First-principles data

GGA-PBE gives hafnium(IV) silicate (HfSiO4) (space group C2, no. 5) an atomic volume of 19.7 A^3/atom. Experimentally, HfSiO4 (I41/amd) has a volume of 10.73 Å³/atom (diffraction).